Computed values

With revPBE, we obtain for HgCdSSe (R3m) (-2% biaxial strain in the (0001) plane) a lowest q = 0 optical phonon frequency ν_opt (minus sign if imaginary) of 19.48 1/cm. Calculations on NiFe6Ca3B2 (R-3m) with PBE yield a magnetic moment of 0.99 μB per atom. Calculations on InB3N3P (Pmm2) with r²SCAN+D3(BJ) (remark: doubtful) yield a hole conductivity effective mass (directional harmonic mean) of 0.556 m0. With MACE-MPA-0 (machine-learned potential), we obtain for TaK2F4Cl2 (P4/mmm) an average volume per atom of 22.3 Å^3/atom. Calculations on VTi3O6 (R3) with r2SCAN yield a magnetic moment of 0.10 μB per atom. Calculations on Ga3P2Bi (I-4m2) with PET-OMAD-S (machine-learned potential) (remark: without LO-TO splitting) yield a maximum zone-center phonon frequency (no LO-TO splitting) of 329 1/cm. With PW91, we obtain for CoCuYP2 (I-4m2) a DOS within ~0.2 eV of EF of 0.343 states/eV per atom. With PBEsol+D3, we obtain for wurtzite zinc sulphide (-0.75% biaxial strain in the (10-10) plane) an average volume per atom of 18.6 Å^3/atom. As measured, unstrained ZnS (P63mc) has a volume of 19.81 Å³/atom (diffraction). Calculations on demicheleite-(Cl) (bismuth sulfide chloride) (+3% biaxial strain in the (001) plane, other dimensions held) with PBE0@PBE yield a computed Eg (direct) of 3.191 eV. Experimentally, unstrained BiSCl (SbSI type, Pnma) has a band gap of 1.89 eV. With PET-MAD-S 1.6 (machine-learned potential), we obtain for B20 cobalt monosilicide (+3% biaxial strain in the (001) plane) an average volume per atom of 10.9 Å^3/atom. Calculations on Sn2CdMgO6 (R3) (+1.5% biaxial strain in the (10-10) plane, other dimensions held) with SevenNet-0 (machine-learned potential) yield an energy difference ΔE with respect to the unstrained lattice of 4.922 meV per atom and a mean in-plane normal stress in the tension-positive convention of 4.029 GPa. Calculations on Bi3Sr2K5 (I4/mmm) with PET-OMat-S (machine-learned potential) yield a C44 of 8.73 GPa, a Poisson's ratio (Voigt–Reuss–Hill average) of 0.251, a vL (polycrystal) of 2.626 km/s, an isotropic aggregate VS of 1.515 km/s and an elastic Debye temperature θD of 140.4 K. Calculations on yttrium monochloride (R-3m) with r²SCAN+D3(BJ) yield a computed energy gap of 0.00 eV. With LDA, we obtain for TiPbSr2O6 (I4/m) a computed Eg (direct) of 1.755 eV. With rev-vdW-DF2, we obtain for SiGe2C (P3m1) a DOS within ~0.2 eV of EF of 0.428 states/eV per atom and a Fermi velocity averaged over the Fermi surface of 7.219 10⁵ m/s. With optB86b-vdW, we obtain for B2 LiAu a DOS within ~0.2 eV of EF of 0.240 states/eV per atom.